First-principles data

With DFT (r2SCAN), we obtain for Nb5Cu (P4/mmm) a volume of 17.0 Å³ per atom.
With DFT (r2SCAN), we obtain for C1 O2 V6 (P-31m) (with the lattice vectors of Ti6CO2) a density of states within about 0.2 eV of the Fermi level of 0.866 states/eV per atom.
Calculations on ordered Ge0.4Sn0.6 (R3m) (biaxial ε_∥ = +1.5%, (0001) plane) with DFT (PBEsol) yield an energy relative to the unstrained cell of 4.288 meV/atom and a mean in-plane stress, positive in tension of 1.523 GPa.
Calculations on Mn2 Pb3 Se2 Te3 (R3m) with DFT (r2SCAN) (remark: not the ground state) yield a net moment of 1.00 μB per atom.
With B1WC, we obtain for ordered Si0.5Ge0.5C (P-4m2) a theoretical band gap of 2.36 eV.
Calculations on Pd2In3 (P-3m1) (-2% uniaxial strain along [11-20]) with DFT (r2SCAN) (remark: doubtful: the k-mesh, or the interpolation on it, may be too coarse; without LO-TO splitting) yield a top optical phonon of 179 cm⁻¹.
With CHGNet 0.3.0 (machine-learned potential), we obtain for In2 Rh1 Y1 (Cmcm) (+1.6% (100) biaxial strain, out-of-plane dimension fixed) (remark: without LO-TO splitting) a top optical phonon of 120 cm⁻¹.
Calculations on C1 N4 Nb2 Ta3 (P3m1) with hybrid DFT (HSE06) yield a density of states within about 0.2 eV of the Fermi level of 0.206 states/eV per atom.
Calculations on Ba2 In3 Mg1 (Cm) with DFT (r2SCAN) yield a density of states within about 0.2 eV of the Fermi level of 0.483 states/eV per atom.
With SevenNet-l3i5 (machine-learned potential), we obtain for F6 Th1 Tl2 (P-62m) a bulk modulus of 43 GPa.
With vdW-DF-cx, we obtain for Hf1 Lu3 Pd4 (Cm) (uniaxial strain ∥ [001]: +1.6%, transverse dimensions constant) a density of states within about 0.2 eV of the Fermi level of 0.585 states/eV per atom.
Calculations on Ag1 Cu1 Ga1 In1 Te4 (I-4) with PET-OMAD-S (machine-learned potential) (remark: without LO-TO splitting) yield a top optical phonon of 196 cm⁻¹.
Calculations on Sc2NiSb (Amm2) with AM05 yield a volume of 19.5 Å³ per atom.
Calculations on Cd2 O3 Sr1 (Immm) with DFT (r2SCAN) yield a hole mass (harmonic mean over directions) of 1.094 m_e.
Calculations on Co2 Fe1 Si1 (Fm-3m) (-2.4% uniaxial deformation along [001]) with HSEsol (remark: without LO-TO splitting) yield a top optical phonon of 349 cm⁻¹.
With r²SCAN+rVV10, we obtain for ordered K2S0.5Se0.5 (C2/m) (with the lattice vectors of Tl4SSe) a theoretical smallest direct gap of 1.314 eV.
Calculations on Co1 Ni4 Pd1 (Cmmm) (biaxial ε_∥ = +2.25%, (001) plane) with DFT (r2SCAN) (remark: without LO-TO splitting) yield a top optical phonon of 271 cm⁻¹.
Calculations on C2 Sc3 (R-3c) with PET-OMat-S (machine-learned potential) yield a bulk modulus of 121 GPa.
With DFT (r2SCAN), we obtain for As1 In6 N1 P4 (R3) (biaxial ε_∥ = -2%, (0001) plane) (remark: without LO-TO splitting) a top optical phonon of 481 cm⁻¹.
With DFT (r2SCAN), we obtain for C1 Mo2 P1 (P63/mmc) (with the lattice vectors of V2CP) a mean distance to the nearest neighbour of 2.171 Å and a mean distance from the Mo site to its 3 nearest neighbours of 2.108 Å.
Calculations on In3Ga2AsSb4 (R3m) (on the lattice of In3Al2AsSb4) with DFT (r2SCAN) yield a lowest optical phonon at the zone centre (negative if imaginary) of 28.92 cm⁻¹.
With PET-OMat-S (machine-learned potential), we obtain for Al2NP (R3m) a lowest optical phonon at the zone centre (negative if imaginary) of 76.39 cm⁻¹.
Calculations on TiZrGe (P4/nmm) with DFT (PBEsol) yield a density of states within about 0.4 eV of the Fermi level of 0.834 states/eV per atom and a highest zone-centre vibration of the computed cell of 273.0 cm⁻¹.
Calculations on Si2 Ta2 Zr1 (P4/mbm) with PET-OMAD-S (machine-learned potential) yield a lowest optical phonon at the zone centre (negative if imaginary) of 103.8 cm⁻¹.
With vdW-DF3-opt2, we obtain for Ag3 La4 Zn1 (P4/mmm) (at p = 4 GPa) a volume of 25.0 Å³ per atom.
Calculations on Cd2 Ra1 Sb2 (P-3m1) (at p = 2 GPa) with DFT (r2SCAN) yield a lowest optical phonon at the zone centre (negative if imaginary) of 41.70 cm⁻¹.
With DFT (PBEsol), we obtain for Al4 P1 Sb4 Sc1 (I-4) a transverse speed of sound in a polycrystal of 2.081 km/s and an elastic Debye temperature of 229.3 K.
Calculations on BSi2As (I-42d) with SOGGA yield an elastic constant C44 of 101.0 GPa, a Poisson's ratio (Hill average) of 0.212, a Vickers hardness (empirical estimate) of 12.33 GPa, a longitudinal speed of sound in a polycrystal of 7.794 km/s, a transverse speed of sound in a polycrystal of 4.711 km/s and an elastic Debye temperature of 615.2 K.
With GLLB-SC, we obtain for hexagonal CdS (at p = 6 GPa) a theoretical smallest direct gap of 2.616 eV. Experiment gives CdS (P63mc) at ambient pressure a band gap of 2.42 eV.
With DFT (r2SCAN), we obtain for Hf1 In4 Sc3 (I4/mmm) (remark: without LO-TO splitting) a top optical phonon of 254 cm⁻¹.
Calculations on Cu1 Nb3 (Cmmm) with DFT (r2SCAN) yield a density of 8.628 g/cm³, a mean distance to the nearest neighbour of 2.708 Å, a lattice constant a of 3.453 Å, a lattice constant b of 4.263 Å, a lattice constant c of 8.950 Å and a mean distance from the Nb site to its 14 nearest neighbours of 2.993 Å.
Calculations on Ag2 Sb1 (Fm-3m) (with the lattice vectors of Rh2Sb) with WC yield a density of states within about 0.2 eV of the Fermi level of 0.297 states/eV per atom and a mean Fermi velocity of 11.35 10⁵ m/s.